Computed values

PBEsol predicts that lithium hydride (LiH) (space group Fm-3m, no. 225) (pressurized to 10 GPa) has a polycrystalline Poisson's ratio ν (Hill average) of 0.142, a polycrystalline longitudinal elastic wave velocity vl of 12.39 km/s, a transverse sound velocity vt of the polycrystalline aggregate of 8.003 km/s and a Debye temperature from elastic constants of 1403 K. Experiment gives LiH (Fm-3m) at ambient pressure a Poisson's ratio of 0.089 (powder, ultrasonic pulse-echo), a longitudinal speed of sound of 10.05 km/s (polycrystal, 298 K, 7Li isotope, ultrasound), a transverse speed of sound of 6.75 km/s (polycrystal, 298 K, 7Li isotope, ultrasound) and a Debye temperature of 1190 K (calorimetric, 7LiH, low-temperature value).

PBEsol gives half-Heusler NbRuSb a polycrystalline Poisson's ratio ν (Hill average) of 0.331, a polycrystalline longitudinal elastic wave velocity vl of 5.542 km/s, a transverse sound velocity vt of the polycrystalline aggregate of 2.787 km/s and a Debye temperature from elastic constants of 348.0 K.

PBEsol predicts that iron pyrite (FeS2) (pressurized to 15 GPa) has a polycrystalline Poisson's ratio ν (Hill average) of 0.212, a polycrystalline longitudinal elastic wave velocity vl of 9.319 km/s, a transverse sound velocity vt of the polycrystalline aggregate of 5.636 km/s and a Debye temperature from elastic constants of 815.6 K. As measured, FeS2 (Pa-3) at ambient pressure has a Poisson's ratio of 0.16 (295 K, Voigt-Reuss-Hill average of measured elastic constants) and a Debye temperature of 630 K (representative value). As measured, FeS2 (pyrite, Pa-3) at ambient pressure has a longitudinal speed of sound of 7.9 km/s and a transverse speed of sound of 5.05 km/s (mean value for mineral).

PBE gives cubic lead fluoride a polycrystalline Poisson's ratio ν (Hill average) of 0.347, a polycrystalline longitudinal elastic wave velocity vl of 3.589 km/s, a transverse sound velocity vt of the polycrystalline aggregate of 1.736 km/s and a Debye temperature from elastic constants of 221.9 K. In experiments on it, the Poisson's ratio is 0.333 (fluorite, single crystal, 300 K, Hill average of single-crystal constants, ultrasonic pulse), the longitudinal speed of sound is 3.431 km/s (fluorite, single crystal, 300 K, Hill average of single-crystal constants, ultrasonic pulse), the transverse speed of sound is 1.7 km/s (fluorite, 298 K, Hill average of single-crystal elastic constants, resonance) and the Debye temperature is 230 K (fluorite, low-temperature limit).

PBE gives rock-salt rubidium iodide (space group Fm-3m, no. 225) a polycrystalline Poisson's ratio ν (Hill average) of 0.280, a polycrystalline longitudinal elastic wave velocity vl of 2.172 km/s, a transverse sound velocity vt of the polycrystalline aggregate of 1.200 km/s and a Debye temperature from elastic constants of 106.4 K. Experimentally, it has a Poisson's ratio of 0.298 (rock salt, 300 K, Hill average of measured single-crystal constants, ultrasonic pulse), a longitudinal speed of sound of 2.231 km/s (NaCl structure, polycrystal, derived from elastic constants and density, VRH average), a transverse speed of sound of 1.16 km/s (B1, polycrystal) and a Debye temperature of 115 K (calorimetric, fit at T near theta/2).

PBEsol gives NaH (space group Fm-3m) (at 12 GPa) a polycrystalline Poisson's ratio ν (Hill average) of 0.273, a polycrystalline longitudinal elastic wave velocity vl of 7.575 km/s, a transverse sound velocity vt of the polycrystalline aggregate of 4.235 km/s and a Debye temperature from elastic constants of 645.0 K.

PBEsol predicts that rock-salt lead selenide has a polycrystalline Poisson's ratio ν (Hill average) of 0.263, a polycrystalline longitudinal elastic wave velocity vl of 3.362 km/s, a transverse sound velocity vt of the polycrystalline aggregate of 1.907 km/s and a Debye temperature from elastic constants of 206.9 K. Experimentally, it has a Poisson's ratio of 0.29 (300 K, from measured sound speeds, ultrasonic pulse-echo), a longitudinal speed of sound of 3220 m/s, or 3.22 km/s (NaCl type), a transverse speed of sound of 1750 m/s (300 K, ultrasonic pulse-echo) and a Debye temperature of 156 K (0 K).

PBEsol predicts that zinc-blende CdTe (space group F-43m) (+3.6% biaxial strain in the (001) plane) has a polycrystalline Poisson's ratio ν (Hill average) of 0.334, a polycrystalline longitudinal elastic wave velocity vl of 3.131 km/s, a transverse sound velocity vt of the polycrystalline aggregate of 1.564 km/s and a Debye temperature from elastic constants of 159.7 K. When unstrained CdTe (zinc blende, F-43m) is measured, the Debye temperature is 163 K (from elastic constants). When unstrained CdTe (zincblende, F-43m) is measured, the Poisson's ratio is 0.41, the longitudinal speed of sound is 3.4 km/s (300 K) and the transverse speed of sound is 1.7 km/s (300 K).

PBE gives carbon (C) (space group Fd-3m, no. 227) (pressurized to 8 GPa) a polycrystalline Poisson's ratio ν (Hill average) of 0.081, a polycrystalline longitudinal elastic wave velocity vl of 18.17 km/s, a transverse sound velocity vt of the polycrystalline aggregate of 12.27 km/s and a Debye temperature from elastic constants of 2246 K. When C (cubic, Fd-3m) at ambient pressure is measured, the transverse speed of sound is 12.31 km/s (298 K, quasi-isotropic). When C (diamond, Fd-3m) at ambient pressure is measured, the Poisson's ratio is 0.07 (298 K), the longitudinal speed of sound is 18500 m/s, or 18.5 km/s and the Debye temperature is 1860 K.

PBE+D3(BJ) predicts that cubic BaCl2 (space group Fm-3m) has a polycrystalline Poisson's ratio ν (Hill average) of 0.328, a polycrystalline longitudinal elastic wave velocity vl of 3.674 km/s, a transverse sound velocity vt of the polycrystalline aggregate of 1.858 km/s and a Debye temperature from elastic constants of 194.8 K.

PBEsol gives V3Rh (space group Pm-3n) a polycrystalline Poisson's ratio ν (Hill average) of 0.293, a polycrystalline longitudinal elastic wave velocity vl of 6.937 km/s, a transverse sound velocity vt of the polycrystalline aggregate of 3.750 km/s and a Debye temperature from elastic constants of 528.0 K.

PBEsol gives zinc-blende boron phosphide (pressurized to 10 GPa) a polycrystalline Poisson's ratio ν (Hill average) of 0.168, a polycrystalline longitudinal elastic wave velocity vl of 11.78 km/s, a transverse sound velocity vt of the polycrystalline aggregate of 7.440 km/s and a Debye temperature from elastic constants of 1098 K. As measured, BP (F-43m) at ambient pressure has a Poisson's ratio of 0.15 (polycrystal, derived from nanoindentation modulus and X-ray bulk modulus) and a Debye temperature of 985 K.

PBEsol gives rock-salt lanthanum phosphide (pressurized to 4 GPa) a polycrystalline Poisson's ratio ν (Hill average) of 0.276, a polycrystalline longitudinal elastic wave velocity vl of 5.351 km/s, a transverse sound velocity vt of the polycrystalline aggregate of 2.978 km/s and a Debye temperature from elastic constants of 335.6 K.

PBEsol predicts that ZrSiC2 (space group P3m1) (+2.4% uniaxial strain along [11-20]) has a polycrystalline Poisson's ratio ν (Hill average) of 0.347, a polycrystalline longitudinal elastic wave velocity vl of 7.169 km/s, a transverse sound velocity vt of the polycrystalline aggregate of 3.471 km/s and a Debye temperature from elastic constants of 490.6 K.

PBEsol predicts that Ni2GeSi (space group Pmm2) has a polycrystalline Poisson's ratio ν (Hill average) of 0.337, a polycrystalline longitudinal elastic wave velocity vl of 5.843 km/s, a transverse sound velocity vt of the polycrystalline aggregate of 2.899 km/s and a Debye temperature from elastic constants of 422.6 K.

PBEsol predicts that rock-salt KCl (space group Fm-3m) has a polycrystalline Poisson's ratio ν (Hill average) of 0.272, a polycrystalline longitudinal elastic wave velocity vl of 3.969 km/s, a transverse sound velocity vt of the polycrystalline aggregate of 2.221 km/s and a Debye temperature from elastic constants of 235.6 K. Experiment gives it a Poisson's ratio of 0.278 (NaCl structure, polycrystal, 298 K, Voigt-Reuss-Hill average of single-crystal constants, from single-crystal elastic constants), a longitudinal speed of sound of 3.926 km/s (295 K, Voigt-Reuss-Hill average of measured elastic constants), a transverse speed of sound of 2.175 km/s (295 K, Voigt-Reuss-Hill average of measured elastic constants) and a Debye temperature of 230 K (low-temperature value).

PBEsol predicts that B2 IrAl has a polycrystalline Poisson's ratio ν (Hill average) of 0.298, a polycrystalline longitudinal elastic wave velocity vl of 5.444 km/s, a transverse sound velocity vt of the polycrystalline aggregate of 2.922 km/s and a Debye temperature from elastic constants of 409.3 K.

PBEsol gives zinc-blende boron nitride a polycrystalline Poisson's ratio ν (Hill average) of 0.122, a Vickers hardness predicted by an empirical model of 58.89 GPa, a polycrystalline longitudinal elastic wave velocity vl of 16.06 km/s, a transverse sound velocity vt of the polycrystalline aggregate of 10.54 km/s and a Debye temperature from elastic constants of 1905 K. Experimentally, it has a Poisson's ratio of 0.12 (cubic, polycrystal, 298 K), a Knoop hardness of 5000 kgf/mm² (cubic, approximate), a longitudinal speed of sound of 16365 m/s (cubic, polycrystal, sintered single-phase compact), a transverse speed of sound of 11.2 km/s (zinc blende, orientational average, inelastic X-ray scattering) and a Debye temperature of 1700 K (zincblende).

PBEsol gives B1 sodium bromide a polycrystalline Poisson's ratio ν (Hill average) of 0.263, a polycrystalline longitudinal elastic wave velocity vl of 3.391 km/s, a transverse sound velocity vt of the polycrystalline aggregate of 1.924 km/s and a Debye temperature from elastic constants of 214.8 K. As measured, NaBr (Fm-3m) has a Poisson's ratio of 0.26 (cubic, 293 K, polycrystal average from single-crystal data), a longitudinal speed of sound of 3.28 km/s (at 298 K), a transverse speed of sound of 1.885 km/s (298 K) and a Debye temperature of 224 K (calorimetric, from low-temperature T^3 dependence).

PBEsol gives B1 barium sulfide (pressurized to 6 GPa) a polycrystalline Poisson's ratio ν (Hill average) of 0.316, a polycrystalline longitudinal elastic wave velocity vl of 4.793 km/s, a transverse sound velocity vt of the polycrystalline aggregate of 2.484 km/s and a Debye temperature from elastic constants of 270.2 K.

PBEsol gives WRuSi (space group F-43m, no. 216) a polycrystalline Poisson's ratio ν (Hill average) of 0.343, a polycrystalline longitudinal elastic wave velocity vl of 5.756 km/s, a transverse sound velocity vt of the polycrystalline aggregate of 2.816 km/s and a Debye temperature from elastic constants of 373.4 K.

PBEsol gives A15 Mo3Ge (space group Pm-3n) a polycrystalline Poisson's ratio ν (Hill average) of 0.287, a polycrystalline longitudinal elastic wave velocity vl of 6.513 km/s, a transverse sound velocity vt of the polycrystalline aggregate of 3.559 km/s and a Debye temperature from elastic constants of 481.1 K. When it is measured, the Debye temperature is 510 K (polycrystal, calorimetric, low-temperature specific heat).

PBEsol gives zinc-blende cadmium selenide (uniaxial [001] strain of -1.6%) a polycrystalline Poisson's ratio ν (Hill average) of 0.368, a polycrystalline longitudinal elastic wave velocity vl of 3.599 km/s, a transverse sound velocity vt of the polycrystalline aggregate of 1.643 km/s and a Debye temperature from elastic constants of 181.2 K. Experiment gives unstrained CdSe (P63mc) a Poisson's ratio of 0.37, a longitudinal speed of sound of 3.86 km/s (single crystal, 300 K, piezoelectrically active mode), a transverse speed of sound of 1.59 km/s and a Debye temperature of 181 K.

PBEsol predicts that CsZnCl3 (space group Pm-3m) has a polycrystalline Poisson's ratio ν (Hill average) of 0.274, a polycrystalline longitudinal elastic wave velocity vl of 4.135 km/s, a transverse sound velocity vt of the polycrystalline aggregate of 2.306 km/s and a Debye temperature from elastic constants of 263.7 K.